Within hybrid DFT (HSE06), the (001) facet of inverse perovskite Ba₃SiO (3.7 Å thick film) is found to have a calculated bandgap energy of 0.28 eV. In the lab, bulk Ba3SiO (orthorhombic inverse perovskite, Pnma) shows a band gap of 0.62 eV (ceramic, 300 K, diffuse reflectance).